{"formula": "MnGeO4", "sg": "P2/c", "xc": "r²SCAN, Reuss's bound at 300 K", "Reuss bulk modulus at 300 K by r2SCAN [GPa]": 238.1}
{"formula": "ZrSn2O6", "sg": "P4_2/mnm", "xc": "r²SCAN, Reuss's bound at 300 K", "Reuss bulk modulus at 300 K by r2SCAN [GPa]": 199.7}
{"formula": "germanium triphosphide", "sg": "R-3m", "xc": "r²SCAN+rVV10, Reuss's bound at 300 K", "Reuss bulk modulus at 300 K by r2SCAN [GPa]": 45.7}
{"formula": "2H-CuAlO2", "sg": "P63/mmc", "xc": "r²SCAN, Reuss's bound at 300 K", "Reuss bulk modulus at 300 K by r2SCAN [GPa]": 173.9, "observed": "CuAlO2 (R-3m): bulk modulus = 200 GPa (high-pressure X-ray diffraction)"}
{"formula": "BeB2O4", "sg": "R-3", "xc": "r²SCAN, Reuss's bound at 300 K", "Reuss bulk modulus at 300 K by r2SCAN [GPa]": 256.5}
{"formula": "Mn2TiSi", "sg": "Fm-3m", "xc": "r²SCAN, Reuss's bound at 300 K", "Reuss bulk modulus at 300 K by r2SCAN [GPa]": 204.8}
{"formula": "calcium peroxide", "sg": "C2/c", "xc": "r²SCAN, Reuss's bound at 300 K", "Reuss bulk modulus at 300 K by r2SCAN [GPa]": 93.3}